Simulation summary

cubic double perovskite strontium aluminum tantalate; G0W0@r²SCAN; calculated excess of the least direct gap over the band gap by G0W0, before the exciton: 0.00 eV
CdSe₂Sn (R3̄m); DFT (r2SCAN); density: 6.41 g/cm³; energy above competing phases: 86 meV/atom; cohesive energy: 2.87 eV/atom
CsSScSe (R3m); r²SCAN+rVV10; formation energy: -1.93 eV per atom
NaCu3Sn2O6 (C2/m); HSEsol; net magnetic moment: 0.00 μB per atom
AlO₂Tl (R32); DD-RSH-CAM with spin-orbit coupling; calculated band gap: 3.80 eV
GeNi₄Zn₃ (Im3̄m); DFT (r2SCAN); shear modulus: 39 GPa; Young's modulus: 110 GPa
SeTe₂Tm₂ (R3̄m); DFT (r2SCAN); volume: 31.9 Å³ per atom
CsTa₈Te₁₂ (P1̄); r²SCAN+rVV10; formation energy: -0.47 eV per atom
CuNaS₂ (C2/m); DFT (r2SCAN); net magnetic moment: 0.00 μB per atom
Ga₂HgTi (P4/mmm); DFT (r2SCAN); net magnetic moment: 0.00 μB per atom
AsNbO₅ (Cc); hybrid DFT (HSE06); calculated band gap: 5.02 eV
RbAcSiO4 (Pnma); DFT (r2SCAN); volume: 15.2 Å³ per atom
Ac₂S₂Te (P3̄m1); r²SCAN+rVV10; shear modulus: 24 GPa; Young's modulus: 63 GPa
C₂Hf₃Mg (P6₃/mmc); DFT (r2SCAN); net magnetic moment: 0.00 μB per atom
Co2Ti3O8 (R-3m); r²SCAN+U; density: 4.41 g/cm³; energy above competing phases: 103 meV/atom
Li₂Mo₃S₄ (P1); DFT (r2SCAN); volume: 16.5 Å³ per atom
BaN₃Sc(113) surface (Cmme); r²SCAN+rVV10; surface energy: 0.86 J/m²
CrIr₅Mn₅PdRh (I4mm); DFT (r2SCAN); largest atomic moment: 3.79 μB; magnetisation: 0.00 T; size of the spin polarisation at Fermi level: 0.00 %; lead of parallel spins over the best other order: -209 meV per magnetic atom
molybdenum disilicide (MoSi₂) (Cccm), no spin; DFT (r2SCAN); formation energy: -0.45 eV per atom [experiment: MoSi2 (I4/mmm): formation enthalpy -132 kJ/mol (298 K, Knudsen effusion)]
Er6IrI10 (P-1), (010) surface; DFT (r2SCAN); adsorption energy of whole H2 in r2SCAN: -0.14 eV
Al₄CuNa₂NiSi₂ (I4/mmm); DFT (r2SCAN); net magnetic moment: 0.00 μB per atom
Nb₈O₁₂Rb₃ (I4mm); DFT (r2SCAN); bulk modulus: 104 GPa
Sc₂Se₄Zn spinel; r²SCAN+rVV10; density: 4.75 g/cm³; energy above competing phases: 14 meV/atom; cohesive energy: 4.61 eV/atom
CaHf₄N₆ (Cmcm); DFT-PBEsol; bulk modulus: 194 GPa
Mg₅SeTe₄(011̄8) surface (R3m); r²SCAN+rVV10 (remark: perhaps lowered by a distortion); surface energy: 0.57 J/m²
Nb₅O₂₄Sc₆Ti (P1̄); DFT (r2SCAN); volume: 11.6 Å³ per atom
Ni3Sn (P63/mmc), (11-20) surface, no spin; DFT (r2SCAN); surface energy: 1.75 J/m²
BeCdIn₈PbSe₂₀Zn₄ (I4̄); r²SCAN+rVV10; volume: 26.5 Å³ per atom
MgSiSb2 (I-42d); r²SCAN+rVV10; net magnetic moment: 0.00 μB per atom
O₆PbRh₃ (Cmcm); DFT (r2SCAN); bulk modulus: 107 GPa
V2W3O14 (Pmmn); r²SCAN+D4; density: 5.81 g/cm³; energy above competing phases: 19 meV/atom
In₃S₈SiTl₃ (Cc); r²SCAN+rVV10; net magnetic moment: 0.00 μB per atom